Computed values

ZnRh2O4 spinel, temperature: 300, mass of: Rh, mass: 24.3 | Boltzmann equation in r2SCAN, with Rh's mass set to 24.3 | average lattice thermal conductivity at room temperature (BTE, r2SCAN) with the atomic mass of one element changed: 34.34 W m⁻¹ K⁻¹ | largest eigenvalue of κ_lat (r2SCAN, phonon BTE, T = 300 K, one element's mass altered): 34.34 W m⁻¹ K⁻¹ | lattice thermal conductivity along the least conductive direction at room temperature (BTE, r2SCAN, one element's atomic mass modified): 34.34 W m⁻¹ K⁻¹ | κ_L,max/κ_L,min at room temperature (r²SCAN, BTE, mass of one element modified): 1.00 | mean phonon thermal conductivity of the isotopically pure crystal at room temperature from the Boltzmann transport equation in r2SCAN, with the mass of one element altered: 35.02 W m⁻¹ K⁻¹ | mean phonon Γ/ω at room temperature (r2SCAN BTE, atomic mass of one species altered): 0.80 %
Zn4BiSb7 (P21) | r2SCAN+rVV10 | volume per atom: 31.1 Å³/atom
Se2S (C2, monoclinic) | HSE06 | calculated direct band gap: 2.49 eV
Sc2(CN2)3 (R-3c) | r2SCAN, of the electrons alone, at long wavelengths | birefringence: 0.711 | n: 2.078
GaAl5Te9 (Cm, monoclinic), gap: HSE06, wavelength: 589, thickness: 500 | an independent-particle absorption spectrum (r2SCAN, shifted to HSE06's gap) | calculated absorption onset relative to the band gap: 0.28 eV | n(589 nm): 2.97 | 589 nm birefringence: 0.130
NaAgSb2 (Pna21, orthorhombic), temperature: 900, carriers: electrons, doping: 19 | AMSET, without screening, in r2SCAN with spin-orbit coupling | S (AMSET, n_e = 10¹⁹ cm⁻³, T = 900 K): -493 μV K⁻¹
K10Ge(PO4)4 (P1), gap: G0W0 | the Bethe-Salpeter equation (on r2SCAN's bands) | Bethe-Salpeter binding energy E_b of the first singlet exciton: 1.316 eV | energy offset ΔE of the lowest optically bright exciton from the lowest singlet state: 0.000 meV | offset above S_1 of the lowest singlet exciton that is not optically dark: 0.000 meV | total oscillator strength density of the lowest-lying bright exciton: 0.59 per nm³ | oscillator strength f of the lowest-energy bright exciton, maximized over light polarization: 1.8 per nm³ | E(S_1) − E(T_1): 1524.2 meV
Ti3In (I4/mmm, tetragonal) | r²SCAN | current spin polarisation (positive for majority spin): 0.00 % | min. plasma freq. over all directions: 1.48 eV | intraband plasma frequency maximised over crystal directions: 2.48 eV | ρ × λ: 26.6 10⁻¹⁶ Ω m² | minimum ρλ over the transport axes: 22.3 10⁻¹⁶ Ω m² | ρλ figure of merit along the least favorable axis: 43.0 10⁻¹⁶ Ω m²
Bi2Sb2C3H6Te5Cl2 (P1, triclinic) | HSE06 with spin-orbit coupling | HSE06 spin splitting at the conduction band minimum: 17 meV | linear spin-splitting coefficient at the conduction band minimum (HSE06): 0.84 eV Å | Rashba character of the spin texture around the conduction band minimum in HSE06: 97 % | HSE06 single-axis weight of the spin polarisation at the bottom of the conduction band: 53 % | overall single-axis fraction of the CBM spin texture (HSE06): 53 % | valley splitting energy at the top of the valence band with the HSE06 hybrid functional: 0.000 meV
Cs2CaSnCl6 (P4, tetragonal) | r2SCAN+rVV10 | bulk modulus K: 26 GPa
α-Pb3V2O8 (C2) | r2SCAN+U | enthalpy of formation: -2.01 eV/atom; vs experimental value: Pb3V2O8 (P21/c): formation enthalpy -2374 kJ/mol (298 K)
Zr6AuIn (F4132, cubic), spin-orbit: if heavy | Eliashberg theory (on r2SCAN's linear response, with PBEsol's spin-orbit correction) | intrinsic coherence length ξ_0: 927 nm | λ⟨ω²⟩ (r2SCAN, with any SOC correction): 103 meV²
BaPr2Se3 (P-3m1, trigonal) | isotropic Eliashberg theory in r2SCAN | T_c (isotropic Migdal–Eliashberg): 0.4 K
Ca2AuO3 (C2/m) | r2SCAN+rVV10 | magnetization M: 0.00 μB per atom
MoO(OH) (Pmn21), temperature: 300, mass of: H, mass: 16.0 | Boltzmann equation in r2SCAN+U, with H's mass set to 16 (remark: without scattering by spins) | lattice thermal conductivity along the b axis at room temperature (BTE, r2SCAN+U) with the atomic mass of one element modified: 25.11 W m⁻¹ K⁻¹ | κ_L along c at room temperature (r2SCAN+U BTE, modified mass for one element): 28.46 W m⁻¹ K⁻¹
MgSb2O4 (P42/mbc, tetragonal), temperature: 900, bands: hse06, carriers: holes, doping: 19 | strained cells' levels (r2SCAN, without spin-orbit coupling) | DP constant for holes: 1.1 eV
delafossite CuCrO2, temperature: 300 | HSE06 | 4-phonon scattering normalised by total scattering for heat-transporting modes at room temperature (phonon Boltzmann equation, HSE06 hybrid DFT): 9.6 % | phonon mean free path at which the normalized cumulative κ_L reaches 0.5 (BTE with HSE06, T = 300 K): 222.1 nm
BiTa3S6 (P-62m, hexagonal) | r²SCAN | magnetization M: 0.00 μB per atom
SrIn2P2 (P63/mmc, hexagonal) | r2SCAN+rVV10 | volume per atom: 26.1 Å³/atom; vs experimental value: volume 25.86 Å³/atom (90 K, diffraction)
CdGa3(CN2)N3 (P3m1, trigonal) | HSE06 | magnetization M: 0.00 μB per atom
Th2Ta2ON4S2 (I4/mmm) | r²SCAN | shear modulus G: 68 GPa | elastic modulus: 179 GPa
VOF3 (R-3, rhombohedral) | r²SCAN | calculated bandgap energy: 3.84 eV
Zn4W4Mo3N14 (P-6m2) | r²SCAN | bulk modulus K: 304 GPa
GeS2(001) slab (P-4m2, tetragonal) | r2SCAN+rVV10 | surface energy: 0.14 J m-2
BeGeS2Cl2 (I41/a, tetragonal) | r²SCAN | volume per atom: 25.1 Å³/atom
CoAl5Te3O18 (C2/m, monoclinic) | r²SCAN | calculated bandgap energy: 2.00 eV
Gd2Si2O7 (Fd-3m), temperature: 300 | Boltzmann equation in r2SCAN | mean ratio of phonon line width to phonon frequency at room temperature (DFT-BTE, r2SCAN): 2.00 % | coherence fraction κ_C/(κ_P + κ_C) at room temperature from r2SCAN BTE calculations: 10.95 %
RbNaMgBr2Cl2 (Pmc21, orthorhombic) | DD-r2SCANH with spin-orbit coupling | minimum direct energy gap less the fundamental gap with the dielectric-dependent hybrid DD-r²SCANH: 0.00 eV
LaInBiSb (P21/m, monoclinic) | PBEsol | phonon-limited resistivity along the most conductive direction at room temperature, including spin-orbit coupling: 22.76 μΩ-cm | ρ_max/ρ_min over crystal directions (SOC included): 7.28 | phonon-limited resistivity at 77 K from the Ziman formula, including spin-orbit coupling: 6.92 μΩ-cm | temperature coefficient of resistivity (TCR) due to electron-phonon scattering at room temperature, including spin-orbit interaction: 0.343 % per K | Drude relaxation time at room temperature with spin-orbit coupling: 13.9 fs | PBEsol plasma energy including spin-orbit coupling: 3.28 eV
AlGe (Pbca, orthorhombic), temperature: 300 | Boltzmann equation in the hybrid HSE06 (remark: k-mesh untested) | average lattice thermal conductivity at room temperature from the Boltzmann transport equation (HSE06): 6.45 W m⁻¹ K⁻¹ | κ_L along the lowest-κ direction at room temperature (HSE06, BTE): 5.15 W m⁻¹ K⁻¹ | HSE06 Boltzmann-transport lattice thermal conductivity anisotropy (highest/lowest direction) at room temperature: 1.42
TlTaO3 (Pm-3m, cubic) | r2SCANh | ε_inf: 6.30 | lowest optical phonon frequency at Γ: -171 cm-1 | wavenumber of the highest vibrational mode at the Brillouin zone center with TO–LO splitting: 656 cm-1
Co5Si9P (I-4) | r²SCAN | bulk modulus K: 197 GPa